{"compound": "gallium(II) sulfide", "space_group": "No. 160", "method": "MS2", "theoretical energy gap [eV]": 1.72, "experimental value": "GaS (3-layer polytype, R3m): band gap 2.53 eV (nanostructure, optical)"}